Calculations on tetragonal Ba₂AgAu₄Sb₃ [P4̄m2] with PET-OMAD-S (machine-learned potential) yield a heat of formation of -0.55 eV per atom. With DD-r²SCANH, we obtain for In2AlN3 [P-3m1] (at 3 GPa) a calculated band gap of 2.56 eV. Calculations on tetragonal NiAg₃ [I4/mmm] with hybrid DFT (HSE06) yield a calculated band gap of 0.00 eV. Calculations on tetragonal Li₂AuCu₃ [P4/mmm] with DFT (r2SCAN) yield a heat of formation of 0.00 eV per atom. Calculations on MgNiZn [Imma] with DFT (PBEsol) yield a volume of 14.0 Å³/atom. Calculations on tetragonal CoRu₃Ni₄ [P4/mmm] (on the lattice of CoPt3Ni4) with DFT (r2SCAN) yield an average DOS within approximately ±0.2 eV of the Fermi level of 1.364 states/eV per atom, an electron spin polarization in an energy window around E_F of -24.84 % and a highest spin moment of any atom of 2.117 μ_B. Calculations on orthorhombic Al₅PAs₃Sb [Imm2] with PET-OMAD-S (machine-learned potential) yield a Debye temperature from elastic constants of 357.1 K. Calculations on NaICl2 [C2/c] with MACE-MPA-0 (machine-learned potential) (remark: without LO-TO splitting) yield a highest phonon wavenumber at q = 0 (without LO–TO splitting) of 274 cm⁻¹. Calculations on tetragonal MgHgS₂ [P4̄m2] with PBE0@PBE yield a calculated band gap of 2.81 eV. Calculations on orthorhombic Hf₂PdSi₂ [Immm] with DFT-LDA yield a heat of formation of -0.93 eV per atom. Calculations on trigonal Zr₃S₅Te [P3m1] with rVV10 yield a bulk modulus K of 36 GPa. With DFT (r2SCAN), we obtain for monoclinic Si₆GeCSn₄ [C2] (remark: without LO-TO splitting) a highest phonon wavenumber at q = 0 (without LO–TO splitting) of 566 cm⁻¹. Calculations on ZnMnP [P4/nmm] with PBEsol+DMFT yield a maximum dynamically screened moment of a d shell in the paramagnetic state of 1.931 μ_B and a largest instantaneous d-shell magnetic moment of 2.580 μ_B. Calculations on rhombohedral Zr₂NiGa₃ [R3̄m] with SevenNet-0 (machine-learned potential) yield a maximum zone-centre vibrational frequency of the computational cell of 279.9 cm⁻¹. With rev-vdW-DF2, we obtain for rhombohedral LuSc₂N [R3̄m] an average DOS within approximately ±0.2 eV of the Fermi level of 1.153 states/eV per atom and a ⟨v_F⟩ of 1.684 10⁵ m/s. In the lab, AgAlSe2 (I-42d) shows a band gap of 2.55 eV. With DFT (r2SCAN), we obtain for AgAlSe2 [R-3m] a calculated band gap of 1.35 eV. With DFT (r2SCAN), we obtain for Ga4N2PSb [Cm] (remark: without LO-TO splitting) a highest phonon wavenumber at q = 0 (without LO–TO splitting) of 681 cm⁻¹. Calculations on rhombohedral Mg₄SnSe₂Te₃ [R3m] (+2% biaxial strain in the (0001) plane) with hybrid DFT (HSE06) yield a calculated band gap of 0.39 eV. Calculations on cubic MgZrAuAg [F4̄3m] with DFT (r2SCAN) yield a heat of formation of -0.42 eV per atom. Calculations on tetragonal TiTaMoRu [P4mm] with DFT (r2SCAN) yield a ρ(300 K) of 13.4 μΩ-cm. With DFT (r2SCAN), we obtain for tetragonal RbAuH₃ [I4/mmm] (remark: doubtful) an electron band mass of 0.37 m₀. Calculations on rhombohedral Pt₃Cd [R3̄m] with DFT (r2SCAN) yield an average DOS within approximately ±0.4 eV of the Fermi level of 0.792 states/eV per atom and a maximum zone-centre vibrational frequency of the computational cell of 187.9 cm⁻¹. With DFT (r2SCAN), we obtain for Ru2IrNi [Pmm2] a heat of formation of 0.07 eV per atom. Calculations on tetragonal AgCd₂InS₄ [I4̄2m] (-4.5% biaxial strain in the (001) plane) with r²SCAN+D3(BJ)-ATM (remark: doubtful) yield an average high-frequency dielectric constant of 6.110 and a long-wavelength refractive index n_∞ averaged over polarisation directions of 2.472. With DFT (r2SCAN), we obtain for Ti3Hf [P63/mmc] a ρ of 7.192 g/cm^3, an average nearest-neighbor distance ⟨d_NN⟩ of 2.919 Å, a lattice constant a of 6.028 Å, a c-axis length of 4.726 Å and a mean Hf–neighbor distance (12 nearest neighbors) of 2.991 Å. Calculations on CsSrH2F [P4/mmm] (at 0.5 GPa) with DFT (PBEsol) yield a frequency of the lowest Γ-point optical mode (negative values denote imaginary frequencies) of 37.84 cm⁻¹, an average high-frequency dielectric constant of 3.067, a long-wavelength refractive index n_∞ averaged over polarisation directions of 1.751 and a linear birefringence (e-ray index minus o-ray index) of -0.013. Calculations on monoclinic Sc₄Si₃GeO₁₄ [Pm] with DFT (r2SCAN) yield a frequency of the lowest Γ-point optical mode (negative values denote imaginary frequencies) of 141.9 cm⁻¹, an average high-frequency dielectric constant of 3.557 and a long-wavelength refractive index n_∞ averaged over polarisation directions of 1.886. With PET-OMat-S (machine-learned potential), we obtain for rhombohedral CoPdSi₄ [R3̄m] a heat of formation of -0.34 eV per atom. With MACE-MPA-0 (machine-learned potential), we obtain for hexagonal CaYPd₄Ga₂ [P6̄m2] (remark: without LO-TO splitting) a highest phonon wavenumber at q = 0 (without LO–TO splitting) of 182 cm⁻¹. With DFT-LDA, we obtain for Ti2AlC [R-3m] a heat of formation of -0.72 eV per atom. With OFR2, we obtain for Be3CdTe4 [Cm] (remark: doubtful: it includes the strain energy of another functional's geometry) a ΔH_mix relative to CdTe (P63mc) and BeTe (P63mc) of 61.70 meV per atom. When YInO3 (P63cm) is measured, the highest zone-centre phonon is 611 cm⁻¹ (powder, 295 K, Raman). Calculations on YInO3 [Pna21] with MACE-MPA-0 (machine-learned potential) (remark: without LO-TO splitting) yield a highest phonon wavenumber at q = 0 (without LO–TO splitting) of 565 cm⁻¹.